## Cd1 Mg2 S2 Se2 Zn1 (space group C2)
DFT-PBEsol results
volume per atom: 23.8 Å³/atom

## Hf2 Mo1 Pt1 (space group Fm3̄m)
SCAN results
volume per atom: 17.4 Å³/atom

## C1 Ge4 Si3 (space group Pm)
hybrid DFT (HSE06) results
volume per atom: 18.6 Å³/atom

## Ag1 Al3 Zn2 (space group P2/m)
PET-OMAD-S (machine-learned potential) results
remark: doubtful
volume per atom: 15.5 Å³/atom

## Al2 Ga1 In1 N3 P1 (space group Pm)
DFT-PBEsol results
volume per atom: 13.8 Å³/atom

## ordered Cd₀.₆Hg₀.₄S (space group R3m)
Stillinger-Weber (force field) results
volume per atom: 25.0 Å³/atom

## N2 Ti1 Y1 (space group R3̄m)
DFT (LDA) results
volume per atom: 11.2 Å³/atom

## Ta (space group Im-3m), +1% uniaxial strain along [001]
EAM (force field) results
volume per atom: 18.1 Å³/atom
experiment: unstrained Ta (Im-3m): volume = 18.01 Å³/atom (diffraction)

## BaC2 (space group C2/c)
hybrid DFT (HSE06) results
volume per atom: 23.4 Å³/atom

## Ca1 H1 N1 (space group I4mm)
DFT (r2SCAN) results
volume per atom: 11.7 Å³/atom

## La2 Ni1 P2 (space group I4/mmm)
HSE12 results
volume per atom: 24.9 Å³/atom

## Rb2NbSeBr4Cl (space group I4mm)
r2SCAN+D3(BJ)-ATM results
volume per atom: 31.5 Å³/atom

## As1 H2 Sb1 Sr2 (space group Pm)
DFT (r2SCAN) results
volume per atom: 24.5 Å³/atom

## Cs1 F4 O2 Os1 Rb1 (space group Cm), (001) biaxial strain, ε = +1.5%
DFT (r2SCAN) results
volume per atom: 18.0 Å³/atom

## Y4AsP2Se (space group P2/m)
PET-OMat-S (machine-learned potential) results
volume per atom: 23.5 Å³/atom

## As1 F6 K2 Tl1 (space group R3)
DFT-PBEsol results
volume per atom: 18.8 Å³/atom

## Ge1 Pb5 Sn2 (space group Pm), (001) biaxial strain, ε = +1.5%
hybrid DFT (HSE06) results
volume per atom: 38.4 Å³/atom

## Bi2 Ga3 In1 P2 (space group Amm2)
DFT-PBEsol results
volume per atom: 26.8 Å³/atom

## K1 Te2 Y1 (space group R3m)
DFT (r2SCAN) results
volume per atom: 36.1 Å³/atom

## Cs3 F4 Tl1 (space group R3m)
PET-MAD-S 1.6 (machine-learned potential) results
volume per atom: 26.3 Å³/atom

## F2 Se1 Sr2 (space group I4/mmm)
PBEsol+D4+SOC results
volume per atom: 19.8 Å³/atom

## Ba8 Ni1 Pt3 (space group R3̄m)
SevenNet-0 (machine-learned potential) results
volume per atom: 49.2 Å³/atom

## Bi1 K2 Li1 (space group Cmcm)
DFT (r2SCAN) results
volume per atom: 37.4 Å³/atom

## As1 Pt1 Sr1 (space group P6̄m2)
vdW-DF2 results
volume per atom: 26.1 Å³/atom

## RuSn2 (space group I4/mcm)
MACE-MPA-0 (machine-learned potential) results
volume per atom: 19.8 Å³/atom
experiment: volume = 19.37 Å³/atom (diffraction)

## Ca1 Li1 N1 (space group Pnma)
DFT (r2SCAN) results
volume per atom: 14.2 Å³/atom

## K1 Li1 Te2 Zn1 (space group P3m1)
DFT-PBEsol results
volume per atom: 28.6 Å³/atom

## Cs1 Li2 Rb1 Se2 (space group P4mm)
OFR2 results
volume per atom: 27.0 Å³/atom

## ordered InSb₀.₅As₀.₅ (space group P4̄m2)
DFT-PBEsol results
volume per atom: 31.3 Å³/atom

## Ba1 Ni3 O4 (space group Cmmm)
DFT-PBEsol results
volume per atom: 14.3 Å³/atom

## Cl2 Cs2 K1 O4 Rb1 (space group Cm)
HSEsol+SOC results
volume per atom: 27.4 Å³/atom

## Ba1 Pt2 Zn2 (space group I4/mmm), under an applied pressure of 3 GPa
CHGNet 0.3.0 (machine-learned potential) results
volume per atom: 20.7 Å³/atom